Calculations on WAl2C2 in P63/mmc with HSE yield a formation energy from the elements of -0.03 eV/atom.

Experiment gives TeO2 (amorphous) an optical gap of 3.37 eV. Calculations on TeO2 in P-421m with HSE yield a theoretical E_g of 4.18 eV.

Calculations on rutile HfO2 in P42/mnm with an optimally tuned hybrid (PBE-based) yield a tuned fraction of short-range exact exchange of 27.9 % and a WF spread Ω for the orbital used to tune the hybrid of 1.15 Å².

Experiment gives P2O3 (P21/m) a volume of 16.60 Å³/atom (diffraction). With r2SCAN+rVV10, we obtain for monoclinic diphosphorus trioxide (P2O3) in No. 14 a mean atomic volume of 14.0 Å^3/atom.